Formula & Symmetry & Method & Bulk elastic modulus [GPa] & observed \\
\hline
HgBrI & P4̄m2, No. 115 & PET-OMAD-S+D3(BJ) (machine-learned potential) & 21 & - \\
rock salt tantalum monocarbide & Fm3̄m, No. 225 & GGA-PBE & 326 & bulk modulus = 330 GPa (298 K, isothermal) \\
Ni₂SSe & P4mm, No. 99 & rev-vdW-DF2 & 37 & - \\
rock salt germanium monoselenide & - & DFT-LDA & 71 & GeSe (Pnma): bulk modulus = 37.9 GPa \\
ScIn₃N₄ & Pm3̄m, No. 221 & PET-OMat-S (machine-learned potential) & 164 & - \\
SnSi5 & P3m1 & GGA-PBE & 74 & - \\
SnSeS & P3̄m1, No. 164 & PBE+D3(BJ) & 35 & - \\
TiZn2 & Fd-3m & r2SCAN meta-GGA & 119 & - \\